[DFT-PBE] ordered Zr₀.₂₅Ti₀.₇₅Si (Pm), neutral Si vacancy defect (VSi) (site 2 of 4), 32-atom simulation cell: avg. 1NN radial relaxation around the defect (+ outward, − inward) = -0.020 Å, largest atomic shift in the host crystal = 0.143 Å
[DFT-r2SCAN] wolframite InTaO4 (P2/c): lattice parameter a = 4.842 Å, unit cell dimension b = 5.799 Å, length of lattice vector c = 5.168 Å; vs experiment: a = 4.826, b = 5.775, c = 5.155 Å (wolframite, powder XRD, on the paper's own axes)
[PBE0@PBE] HfZrO4 (P21/m), (010) surface, 3.6 Å film: calculated lowest direct bandgap = 6.372 eV
[PBE+D3] SrAl2Si2 (P-3m1): calculated bandgap energy = 0.00 eV
[DFT-r2SCAN] alpha-germanium monoselenide, 2D form, layer count 4: CBM depth below vacuum = 3.67 eV; vs experiment: GeSe (Pnma): electron affinity 4.27 eV (ionisation energy less the band gap)
[DFT-PBE] WC-type TaC (P-6m2), (11-20) surface, 6.1 Å film: N(E) within ~0.2 eV of EF = 0.501 states/eV per atom
[DFT-PBE] InBi (indium monobismuthide) (P4/nmm), (001) face, film thickness 4.9 Å (remark: doubtful): N(E) within ~0.2 eV of EF = 0.271 states/eV per atom
[DFT-PBEsol] Ti₂ZrHfN₄ (Pmmm): lattice parameter a = 3.106 Å, unit cell dimension b = 4.383 Å, length of lattice vector c = 6.216 Å
[DFT (LDA)] Fe2CoNi (Pmmm), (110) surface, 5.9 Å film: surface energy γ = 2.86 J/m²
[r2SCAN+rVV10] MoSSe (P-6m2): lattice parameter a = 3.239 Å, length of lattice vector c = 12.76 Å
[HSE06@PBE] M'-yttrium orthotantalate: calculated bandgap energy = 5.97 eV; vs experiment: band gap 5.1 eV (powder, absorption edge and luminescence excitation)
[DFT-PBE] CoIrTi₂ (P4/mmm), neutral Co-on-Ti antisite (CoTi), 32-atom simulation cell: avg. 1NN radial relaxation around the defect (+ outward, − inward) = 0.004 Å, largest atomic shift in the host crystal = 0.226 Å
[DFT-PBEsol] Cu (copper), slab cut parallel to the (001) plane, thickness ≈ 14 Å, Ru substituted for the outermost Cu: work function φ = 5.36 eV
[DFT (LDA)] FeCoC2O6 (R-3), Cr substituting for Co, 1 in 4 (remark: doubtful): N(E) within ~0.4 eV of EF = 0.644 states/eV per atom, spin polarization near EF = -91.42 %
[DFT (LDA)] YBiSbO4Br (I4/mmm): calculated bandgap energy = 0.79 eV
[DFT-PBEsol] TiTaSi2 (Immm), (100) surface, 5.3 Å film: calculated bandgap energy = 0.00 eV